r2SCAN meta-GGA run on zinc metasilicate (ZnSiO3) [Pnma, orthorhombic] finished: density ρ = 5.69 g/cm^3, energy relative to competing phases = 229 meV per atom, cohesion energy = 5.19 eV/atom [lab value: ZnSiO3 (ilmenite, R-3): density 5.253 g/cm³ (X-ray density, powder X-ray diffraction)]
r2SCAN meta-GGA run on Co2TiO6 [P21/c] finished: density ρ = 5.27 g/cm^3, energy relative to competing phases = 68 meV per atom, cohesion energy = 5.25 eV/atom, density of states at the Fermi level = 0.16 per eV per atom
Boltzmann equation in r2SCAN+U run on CaAgNiReO6 [P2_1, monoclinic], temperature: 300 (remark: without scattering by spins) finished: Tr(κph)/3 at room temperature from the phonon Boltzmann equation at the r2SCAN+U level = 2.88 W/(m·K), lattice thermal conductivity along the least conductive direction at room temperature (BTE, r2SCAN+U) = 2.65 W/(m·K), lattice thermal conductivity anisotropy κ_max/κ_min at room temperature (r2SCAN+U, BTE) = 1.16
r2SCAN, harmonic run on BeAl2SiN4 [I-4, tetragonal] finished: min ω_opt(Γ) (r2SCAN, < 0 if imaginary) = 381 cm^-1, highest Γ-point phonon frequency without LO-TO splitting (r2SCAN) = 834 cm^-1, lowest cell-doubling phonon frequency (r2SCAN, negative if imaginary) = 228 cm^-1, r2SCAN most negative phonon frequency (0 if no imaginary modes) = 0 cm^-1, average phonon frequency (r2SCAN) = 577 cm^-1, band-edge frequency ratio f_upper/f_lower of the first phononic bandgap calculated with r2SCAN (1 if no gap exists) = 1
r2SCAN+rVV10 run on NaLiSn2Br3Cl3 [R3, rhombohedral] finished: bulk modulus B0 = 14 GPa
r2SCAN meta-GGA run on molybdenum diboride (MoB2) [R-3m, rhombohedral] finished: density ρ = 7.23 g/cm^3, energy relative to competing phases = 59 meV per atom, cohesion energy = 6.39 eV/atom, density of states at the Fermi level = 0.27 per eV per atom [lab value: MoB2 (hexagonal, P6/mmm): density 8 g/cm³; MoB2 (phase not stated): cohesive energy 446.1 kcal/mol (derived from formation enthalpy at 298 K)]
HSE06 hybrid DFT run on Zn2Ru5Te12 [Pmn2_1, orthorhombic] finished: computed E_gap = 1.12 eV
HSE06 hybrid DFT run on PtBP [Cmc21], no spin finished: ΔEf = 0.00 eV/atom
HSE06, with r2SCAN's spin-orbit correction run on Ca2Ga2O5 [Pbca, orthorhombic] finished: computed bandgap of the photodiode absorber = 4.91 eV
strained cells' levels (r2SCAN, without spin-orbit coupling) run on Ca4SbBr5 [I4_1/amd, tetragonal], temperature: 300, bands: hse06, carriers: holes, doping: 19 finished: hole deformation potential = 0.7 eV
r2SCAN+rVV10 run on ThGe4S6 [P-1, triclinic] finished: G-modulus = 13 GPa, elastic modulus = 31 GPa
r2SCAN+U+rVV10, with HSE06's ε∞ run on Cu2AlO3 [Pmmn, orthorhombic] finished: total (electronic + ionic) dielectric constant = 13.7
phonons at Γ and the response to a field (r2SCAN+rVV10) run on RbCu2TaTe4 [Ama2], temperature: 300, bands: hse06, carriers: electrons, doping: 19 finished: low-frequency dielectric constant used as input to AMSET = 9.6, effective polar optical phonon energy = 8 meV
r2SCAN meta-GGA run on YAu2 [I4/mmm, tetragonal] finished: current spin polarisation (positive for majority spin) = 0.00 %, lowest plasma frequency ωp along any direction = 4.82 eV, ħω_p (largest principal component) = 5.14 eV, resistivity × mean free path (ρλ) = 15.9 10⁻¹⁶ Ω m², ρ0λ along the optimal transport axis = 13.9 10⁻¹⁶ Ω m², resistivity–mean free path product along the least favorable axis = 17.1 10⁻¹⁶ Ω m²
r2SCAN meta-GGA run on zirconium monoxide (ZrO) [Pm-3m, cubic] finished: atomic volume = 14.2 Å³ per atom [lab value: ZrO (Fm-3m): volume 12.33 Å³/atom (diffraction)]
HSE06 hybrid DFT run on CsSbO3 [R-3, rhombohedral] finished: ΔEf = -1.55 eV/atom